First-principles data

compound & space group & case & theory & remark & result & experimental value \\
\hline
FeCo4Ni8 & C2/m & neutral Ni vacancy & r2SCAN & - & vacancy-induced change in total magnetic moment -0.15 μ_B & - \\
(101) LiAuS surface & No. 70 & - & r2SCAN+rVV10 & - & E$_{surf}$ 0.69 J m⁻² & - \\
Zn8In8SbP7S8 & P1 & - & HSE06 & - & ΔH$_f$ -0.56 eV per atom & - \\
(101) Sc$_7$Pt$_2$S$_2$ surface & No. 12 & - & r2SCAN & - & vacuum work function 3.55 eV & - \\
Ge & No. 225 & no spin & r2SCAN & - & density ρ 6.32 g/cm^3; energy of cohesion 3.29 eV per atom; Fermi-level density of states 0.43 per eV per atom & Ge (Fd-3m): cohesive energy 4.07 eV per atom (sublimation energy); Ge (diamond cubic, Fd-3m): density 5.35 g/cm³ (given as specific gravity) \\
CsFe(SO4)2 & P-3 & - & r2SCAN+U & - & ΔH$_f$ -1.80 eV per atom & - \\
Ti$_3$SiN$_2$ & No. 194 & - & r2SCAN & - & volume per atom 11.3 Å³ per atom & - \\
Na2In2SiS6 & Cc & - & DD-r2SCANH with spin-orbit coupling & - & E$_g$^dir − E$_g$ (DD-r2SCANH) 0.00 eV & - \\
(10$\bar{1}$1) Pd$_2$SbPo surface & No. 187 & - & r2SCAN+rVV10 & - & E$_{surf}$ 0.70 J m⁻² & - \\
La$_8$P$_4$S$_3$ & No. 166 & - & r2SCAN+rVV10 & - & bulk modulus B 72 GPa & - \\
Y2MoO6 & C2/c & (42-1) surface & r2SCAN & about 1.6 eV more on a face of like energy & electron affinity χ from a semilocal functional 3.93 eV; ionisation potential from a semi-local functional 6.52 eV & - \\
Ga2GeSe & P-4m2 & - & r2SCAN+rVV10 & - & magnetization M 0.00 μB per atom & - \\
(10$\bar{1}$1) Sr$_2$Pb(AsO$_4$)$_2$ surface & No. 166 & - & PBEsol & - & IP 5.09 eV & - \\
ZnGa$_9$As$_9$S & No. 160 & - & r2SCAN+rVV10 & - & bulk modulus B 75 GPa & - \\
InTe$_3$ & No. 1 & - & HSE06 & - & calculated minimum direct band gap 1.18 eV; calculated E$_g$^SOC 1.00 eV & - \\
alpha-BaZn2As2 & Pnma & - & HSE06 & - & calculated minimum direct band gap 0.78 eV; calculated E$_g$^SOC 0.71 eV & BaZn2As2 (tetragonal ThCr2Si2-type (beta), I4/mmm): band gap 0.23 eV (ceramic, four-probe dc conductivity) \\